DFT results

We ran DFT (LDA) on KMnP2S7 (C2) and found that its calculated band gap is 0.00 eV.

We ran optB88-vdW on Cd4SSeTe2 (P3m1) (+2% uniaxial strain along [0001]) and found that its calculated band gap is 0.00 eV.

We ran DFT-PBE on Fe2Ru3Ni3 (#47) (-1.2% uniaxial strain parallel to [010]) and found that its calculated band gap is 0.00 eV.

When MgZn2O3 (#156) (ε_biax = +3% in the (10-10) plane, all other strains zero) is calculated with DFT-PBEsol, the calculated band gap is 0.99 eV. Measurements on MgZn2O3 (alloy, P63mc) find a band gap of 3.99 eV (film, optical transmission).

We ran DFT-r2SCAN on Mg2PbSi (#194) and found that its calculated band gap is 0.00 eV.

When Co2Ni2Al3 (#166) ((0001) plane strained biaxially by +1.2%) is calculated with DFT-PBEsol, the calculated band gap is 0.00 eV.

We ran DFT-PBEsol on Pd4Au3Ag2In3 (#164) (P = 3 GPa) and found that its calculated band gap is 0.00 eV.

We ran optB88-vdW on Hf3Nb3C4 (P3m1) (at 7.5 GPa) and found that its calculated band gap is 0.00 eV.

We ran HSE06@PBE on ordered Ge0.5Sn0.5O2 (#115) and found that its calculated band gap is 2.30 eV.

When CaN2 (#139) is calculated with DFT-r2SCAN, the calculated band gap is 0.00 eV.

When BaAl2 (Fd-3m) is calculated with vdW-DF-cx, the calculated band gap is 0.00 eV.

We ran DFT (LDA) on cubic Li3Bi and found that its calculated band gap is 0.41 eV. As measured, it has a band gap of 0.7 eV (thermal gap).

We ran HSE06@PBE on Li6Hf2O7 (#15) and found that its calculated band gap is 5.94 eV.

We ran DFT-HSE06 on AgLaF4 (#187) and found that its calculated band gap is 4.59 eV.

When AlBN2 (#187) (P = 2 GPa) is calculated with DFT-HSE06, the calculated band gap is 3.39 eV.

We ran DFT (LDA) on α-Ga2O3 (#167) (P = 15 GPa) and found that its calculated band gap is 3.22 eV. Measurements on Ga2O3 (α, corundum, R-3c) at ambient pressure find a band gap of 5.1 eV.

We ran DFT-r2SCAN on Y2ScInN4 (R3m) (-4.5% biaxial strain in the (0001) plane) and found that its calculated band gap is 0.79 eV.

When chalcopyrite AgGaS2 (#122) is calculated with HSE06@PBE, the calculated band gap is 2.20 eV. As measured, AgGaS2 (I-42d) has a band gap of 2.7 eV (300 K, thermal gap).

When Li2PbTa2O7 (#139) is calculated with PW91, the calculated band gap is 2.22 eV.

When Ga2AlSbAs2 (Cm) (+1% biaxial strain in the (001) plane) is calculated with HSE06@PBE, the calculated band gap is 1.19 eV.

When ordered Cd0.25Hg0.25Zn0.5S (#156) (P = 8 GPa) is calculated with PBE+D3(BJ), the calculated band gap is 0.89 eV.

When a two-dimensional crystal of WO2 is calculated with PBE0@PBE, the calculated band gap is 2.85 eV.

When rock-salt CsBr is calculated with GW (G0W0 from PBE), the calculated band gap is 6.98 eV. In the lab, CsBr (Pm-3m) shows a band gap of 7.5 eV (mean value).

We ran HSE03 on ordered Na0.5Li0.5BO2 (#82) (I-4 ordering, 100% unlike pairs) and found that its calculated band gap is 8.39 eV.